{"formula": "TaPb2LaO6", "sg": "C2/m", "xc": "r²SCAN", "volume per atom [Å³/atom]": 15.6}
{"formula": "Nb2Ta2HfC5", "sg": "Cm", "xc": "PBEsol", "shortest Nb–neighbor distance in the first coordination shell [Å]": 2.221, "distance from Nb to its farthest first-shell neighbor [Å]": 2.259}
{"formula": "Sn3N4 (tin(IV) nitride)", "sg": "I-43d", "xc": "PBEsol", "volume per atom [Å³/atom]": 14.6}
{"formula": "RbCsGe2Cl6", "sg": "Pm", "case": "+1.6% uniaxial strain along [100]", "xc": "PBE", "strain energy [meV/atom]": 0.197, "axial stress under uniaxial loading (tensile positive) [GPa]": 0.148}
{"formula": "BiLiRb2Cl6", "sg": "P4/mmm", "xc": "PET-OMat-S (machine-learned potential)", "remark": "without LO-TO splitting", "highest Γ-point phonon frequency [cm⁻¹]": 245}
{"formula": "Rh2O3 (rhodium sesquioxide)", "sg": "R-3c", "xc": "revTPSS", "calculated Eg^dir [eV]": 1.062, "experiment": "Rh2O3 (III, Pbca): band gap = 1.2 eV"}
{"formula": "BaCuBi", "sg": "P63/mmc", "case": "at 1 GPa", "xc": "r²SCAN", "volume per atom [Å³/atom]": 30.2, "experiment": "BaCuBi (P63/mmc) at ambient pressure: volume = 30.43 Å³/atom (diffraction)"}
{"formula": "MgZnPF", "sg": "P-6m2", "xc": "PET-MAD-S 1.6+D3(BJ) (machine-learned potential)", "lowest optical-branch frequency at the BZ center (negative for an imaginary mode) [cm⁻¹]": 56.90}
{"formula": "NiHg", "sg": "Pm-3m", "xc": "PBE", "remark": "without LO-TO splitting", "highest Γ-point phonon frequency [cm⁻¹]": 169}
{"formula": "hexagonal zinc metatitanate", "xc": "PBE", "cell parameter a [Å]": 5.123, "c-axis lattice parameter [Å]": 14.05, "crystallographic density Dx [g/cm³]": 5.030, "average distance from each atom to its closest neighbor [Å]": 1.917, "shortest Zn–neighbor distance in the first coordination shell [Å]": 2.045, "distance from Zn to its farthest first-shell neighbor [Å]": 2.257, "experiment": "a = 5.079, c = 13.927 Å (ilmenite), density = 5.16 g/cm³"}
{"formula": "MgGa2GeN4", "sg": "I-4", "case": "+3% biaxial strain in the (110) plane", "xc": "PET-MAD-S 1.6 (machine-learned potential)", "volume per atom [Å³/atom]": 12.1}
{"formula": "TcN (technetium mononitride)", "sg": "P6_3/mmc", "xc": "PBE", "C13 [GPa]": 327.4, "C33 [GPa]": 583.8, "C44 [GPa]": 186.8, "Poisson's ratio from the Hill-averaged bulk and shear moduli": 0.300, "longitudinal wave velocity of the polycrystalline aggregate [km s⁻¹]": 7.671, "vt (polycrystal) [km s⁻¹]": 4.103}
{"formula": "BiNaO2", "sg": "P4mm", "case": "at 7.5 GPa", "xc": "GW (G0W0 from PBE)", "calculated band gap Eg [eV]": 1.39}
{"formula": "Ga4PBi2Sb", "sg": "I-42m", "xc": "PET-OMAD-S (machine-learned potential)", "polycrystalline shear modulus in the Voigt-Reuss-Hill approximation [GPa]": 24.62, "Hill-averaged Young's modulus [GPa]": 63.35, "C11 [GPa]": 71.78, "C12 [GPa]": 38.70, "C13 [GPa]": 38.46, "C33 [GPa]": 70.79}
{"formula": "Se (selenium)", "sg": "P3_121", "xc": "LDA", "remark": "without LO-TO splitting", "highest Γ-point phonon frequency [cm⁻¹]": 198, "experiment": "Se (trigonal selenium, P3121): highest zone-centre phonon = 237 cm⁻¹ (single crystal, A1, Raman)"}
{"formula": "LaGe2TaO8", "sg": "I-4m2", "xc": "SevenNet-l3i5 (machine-learned potential)", "polycrystalline shear modulus in the Voigt-Reuss-Hill approximation [GPa]": 58.38, "Hill-averaged Young's modulus [GPa]": 156.4, "C11 [GPa]": 274.8, "C12 [GPa]": 60.56, "C13 [GPa]": 112.9, "C33 [GPa]": 372.8}
{"formula": "NaPb", "sg": "Pm-3m", "xc": "PET-OMat-S (machine-learned potential)", "volume per atom [Å³/atom]": 28.7, "experiment": "NaPb (I41/acd): volume = 31.04 Å³/atom (diffraction)"}
{"formula": "TiW2CN2", "sg": "P-6m2", "xc": "PBEsol", "cell parameter a [Å]": 2.869, "c-axis lattice parameter [Å]": 8.377, "crystallographic density Dx [g/cm³]": 12.67, "average distance from each atom to its closest neighbor [Å]": 2.156}
{"formula": "Ti2NbHfO8", "sg": "Pmmm", "case": "-3.6% biaxial strain in the (001) plane", "xc": "r²SCAN", "cell parameter a [Å]": 2.953, "lattice parameter b [Å]": 6.381, "c-axis lattice parameter [Å]": 6.821, "crystallographic density Dx [g/cm³]": 6.397, "average distance from each atom to its closest neighbor [Å]": 1.947, "shortest O–neighbor distance in the first coordination shell [Å]": 1.873}
{"formula": "InGaSb2", "sg": "P3m1", "xc": "PET-MAD-S 1.6+D3(BJ) (machine-learned potential)", "remark": "without LO-TO splitting", "highest Γ-point phonon frequency [cm⁻¹]": 209}
{"formula": "AuO2", "sg": "Fm-3m", "xc": "LDA", "average DOS within approximately ±0.2 eV of the Fermi level [states/eV per atom]": 0.806, "⟨vF⟩ [10⁵ m/s]": 3.332}
{"formula": "NbTaN2", "sg": "P4/mmm", "xc": "optB88-vdW", "ΔHf [eV atom⁻¹]": -1.05}
{"formula": "Ga8P7Sb", "sg": "Cm", "case": "+3% uniaxial strain along [010]", "xc": "PBE", "direction-averaged hole mass mh (harmonic mean) [m0]": 0.210, "strain energy [meV/atom]": 6.927, "axial stress under uniaxial loading (tensile positive) [GPa]": 3.395}
{"formula": "NiCu2Sb", "sg": "Fm-3m", "xc": "SevenNet-l3i5 (machine-learned potential)", "volume per atom [Å³/atom]": 14.3}